Computed values

compound & symmetry & system & theory & remark & result & observed \\
\hline
rock-salt zinc(II) oxide & Fm-3m, #225 & +1.6% biaxial (001) strain at constant perpendicular cell length & GLLB-SC & - & hole effective mass m_h* harmonically averaged over directions 0.962 m_0 & unstrained ZnO (wurtzite, P63mc): hole mass 0.59 m_e (single value) \\
monoclinic ordered SnS0.25Se0.75 & Cm, #8 & - & r2SCAN+rVV10 & doubtful: the k-mesh, or the interpolation on it, may be too coarse & atomic volume 26 A^3/atom & - \\
monoclinic Cu2O10Se2Tl & C2/m, #12 & (001) biaxial strain, ε = +1.5% & SevenNet-0 (machine-learned potential) & doubtful: it relaxed to a cell whose proportions differ from the given one's by over 8% & elastic strain energy 0.778 meV per atom; mean in-plane stress (negative in compression) 0.489 GPa & - \\
hcp Li & P63/mmc & - & PBE+D3 & - & atomic volume 19 A^3/atom & volume 21.34 Å³/atom (78 K, diffraction) \\
ZnHg2STe2 & P3m1 & on the lattice of CdHg2STe2 & r2SCANh & doubtful: the run may have ended in a false, metastable or unconverged electronic or spin state & calculated bandgap energy 0.2 eV & - \\
orthorhombic ordered Na0.5Li0.5Si & Imm2, #44 & - & HSEsol & - & calculated bandgap energy 0.6 eV & - \\
trigonal Bi6Se5Te & P3m1, #156 & -1.5% biaxial (0001) strain at constant perpendicular cell length & PBE+D3(BJ) & - & mean NN distance 2.936 angstrom; shortest Bi–X distance (X in the first shell) 2.859 angstrom; longest center-to-vertex distance in the Bi coordination polyhedron 3.356 angstrom & - \\
monoclinic BrCdS2Sb & C2/m, #12 & uniaxial [100] strain of +1.5% & r2SCAN & - & elastic strain energy 0.722 meV per atom; tension-positive uniaxial stress 0.603 GPa & - \\
trigonal Cu2InO4Sc & P-3m1, #164 & (0001) biaxial strain, ε = -3% & PBE & - & electron band mass 0.47 m_0 & - \\
monoclinic CMo2N2Nb & Pm, #6 & (001) biaxial strain, ε = -3.6% & PBEsol & - & a 4.876 angstrom; unit-cell parameter b 2.751 angstrom; lattice parameter c 5.304 angstrom; ρ 8.522 g/cm^3; mean NN distance 2.020 angstrom; shortest N–X distance (X in the first shell) 1.987 angstrom & - \\
cubic CRu3Sn & Pm-3m, #221 & - & r2SCAN & - & atomic volume 14 A^3/atom & - \\
monoclinic F5Mo2 & C2/c, #15 & - & PBEsol & not the ground state & atomic volume 16 A^3/atom & - \\